Computed values

Compound	Space group	System	Theory	Remark	Result	experiment
V2SbTe	P-6m2	-	DFT (PBEsol)	not the ground state	enthalpy of formation -0.08 eV/atom	-
RuCu4Al10	R-3m	+2.4% biaxial strain in the (0001) plane	DFT (PBEsol)	-	atomic volume 16.4 Å³ per atom	-
LaLuO3 (lanthanum lutetium oxide)	R-3c	at 4 GPa	rSCAN	-	theoretical direct gap Eg,dir 4.404 eV	LaLuO3 (perovskite, Pnma) at ambient pressure: optical gap 5.6 eV
RuCo6Ni	Pm	-	DFT (PBEsol)	-	atomic volume 10.8 Å³ per atom	-
CoP (cobalt monophosphide)	P-6m2	-	DFT-LDA	-	density of states N(E) averaged over approximately EF ± 0.2 eV 0.707 states/eV per atom; mean Fermi velocity ⟨vF⟩ 3.994 10⁵ m/s; total-energy difference E − E_Pnma 266.2 meV per atom	-
K2BiNbO6	Pmm2	-	DFT (r2SCAN)	-	density of states N(E) averaged over approximately EF ± 0.2 eV 0.192 states/eV per atom	-
MnCrP2	P-3m1	on the lattice of MnVP2	DFT (PBE)	-	mean nearest-neighbor separation 2.355 Å; average of the 6 shortest interatomic distances from the Cr site 2.373 Å	-
ordered Ta0.5Nb0.5W	P2/m	-2% uniaxial strain along [100]	vdW-DF-cx	-	density of states N(E) averaged over approximately EF ± 0.2 eV 0.644 states/eV per atom	-
ordered W0.75Mo0.25	R-3m	-1% biaxial strain in the (0001) plane	DFT (PBE)	-	atomic volume 15.9 Å³ per atom	-
orthorhombic chromium monoboride	-	-	PET-OMat-S (machine-learned potential)	-	lowest Γ-point phonon frequency excluding acoustic modes (imaginary reported as negative) 280.4 cm⁻¹	-
B2 cesium auride	-	at 2 GPa	PET-OMAD-S+D3(BJ) (machine-learned potential)	-	atomic volume 30.0 Å³ per atom	CsAu (Pm-3m) at ambient pressure: volume 38.71 Å³/atom (diffraction)
CsSb2	Fd-3m	-	DFT (PBEsol)	doubtful	density of states N(E) averaged over approximately EF ± 0.2 eV 0.917 states/eV per atom	-